First-principles data

| crystal | space group | case | theory | remark | result | experimental value |
|---|---|---|---|---|---|---|
| WZrS2Te2 | P-6m2 | - | DFT (LDA) | - | V/N 21.2 Å^3/atom | - |
| Si3Ge3N8 | R3 | uniaxially strained by +3% along [0001] | hybrid DFT (HSE06) | - | calculated energy band gap 4.14 eV | - |
| W2SSe3 | P-6m2 | - | rev-vdW-DF2 | - | configurational energy relative to the ordered P-3m1 structure containing 20% unlike pairs 1.383 meV/atom | - |
| W3MoS8 | P-6m2 | (0001)-plane biaxial strain: +2.4% | GFN1-xTB (tight binding) | - | hole effective mass (harmonic mean over directions) 0.631 mₑ; energy difference ΔE with respect to the unstrained lattice 13.33 meV/atom; mean in-plane stress σ∥ (positive = tensile) 5.001 GPa | - |
| Ta2MoLi | Fm-3m | - | DFT (r2SCAN) | - | total density of states (TDOS) at EF 0.758 states/eV per atom | - |
| Ba2HfRuO6 | P4/mmm | -1.6% biaxial strain in the (001) plane | HSE03 | not the ground state | calculated energy band gap 0.00 eV | - |
| GeSi4C4Sn | P3m1 | (10-10)-plane biaxial strain: -2% | DFT-PBEsol | - | density of states within about 0.2 eV of the Fermi energy 0.120 states/eV per atom; energy difference ΔE with respect to the unstrained lattice 10.61 meV/atom; mean in-plane stress σ∥ (positive = tensile) -6.744 GPa | - |
| In2AlAs2Sb | Imm2 | -2% uniaxial strain along [001] | DFT-PBEsol | - | energy difference ΔE with respect to the unstrained lattice 1.614 meV/atom; σ (uniaxial, tension positive) -0.900 GPa | - |
| Sc5N4P | R-3m | (11-20)-plane biaxial strain: +3% | MACE-MPA-0 (machine-learned potential) | - | V/N 13.3 Å^3/atom | - |
| SnBr2 (tin dibromide) | Pnma | - | r²SCAN+rVV10 | - | V/N 30.6 Å^3/atom | - |
| TiTaC2 | Pmm2 | - | DFT-PBE | - | density of states within about 0.2 eV of the Fermi energy 0.807 states/eV per atom; Fermi velocity averaged over the Fermi surface 2.773 10⁵ m/s | - |
| PtAgCu4 | Cm | - | DFT-PBEsol | - | ΔEf 0.01 eV atom⁻¹ | - |
| B2 LuAu | Pm-3m | using the YAu cell parameters | DFT-PBEsol | - | calculated energy band gap 0.00 eV | unstrained LuAu (CsCl type, Pm-3m): band gap = 0 eV (a metal, no gap) |
| fluorite-type PtSn2 | Fm-3m | - | DFT-PBE | - | V/N 23.5 Å^3/atom | volume = 22.19 Å³/atom (diffraction) |
| EuFe2PAs | I4mm | - | SevenNet-0 (machine-learned potential) | - | VRH shear modulus G 28.39 GPa; polycrystalline Young's modulus (Hill) 74.79 GPa; C11 150.7 GPa; C12 62.70 GPa; C13 51.83 GPa; C33 60.30 GPa | - |
| BiTaO4 (bismuth orthotantalate) | I41/amd | - | PW91 | - | relative energy vs. the Cmmm polymorph -33.78 meV/atom | - |
| SrMgF4 | Cmc21 | -2% biaxial strain in the (001) plane | PBE+D4 | - | calculated min. direct gap 6.816 eV | - |
| GdRuNiSi2 | I-4m2 | - | DFT (r2SCAN) | - | calculated energy band gap 0.00 eV | - |
| CaGa2Se4 (calcium selenogallate) | I-4 | - | GLLB-SC | - | effective mass of electrons 0.29 mₑ | - |
| Au (gold) | - | 2 GPa | revPBE | - | density of states within about 0.2 eV of the Fermi energy 0.279 states/eV per atom; Fermi velocity averaged over the Fermi surface 13.57 10⁵ m/s | - |
| KLaTi2O6 | I-42m | - | optB88-vdW | - | calculated min. direct gap 1.927 eV | - |
| rhombohedral perovskite lanthanum aluminum oxide | - | +3% biaxial strain in (11-20), no Poisson relaxation | mBJ | - | hole effective mass (harmonic mean over directions) 1.579 mₑ | - |
| HgBrI | P-4m2 | - | DFT (LDA) | doubtful: it relaxed to a cell whose proportions differ from the given one's by over 8% | C44 4.75 GPa | - |
| Y4As2S3 | P-6m2 | - | MACE-MPA-0+D3(BJ) (machine-learned potential) | - | C44 24.53 GPa; Poisson's ratio (Hill) 0.334; polycrystalline P-wave velocity 4.866 km s⁻¹; speed of sound (shear waves, polycrystal) 2.427 km s⁻¹; θD from elastic constants 277.3 K | - |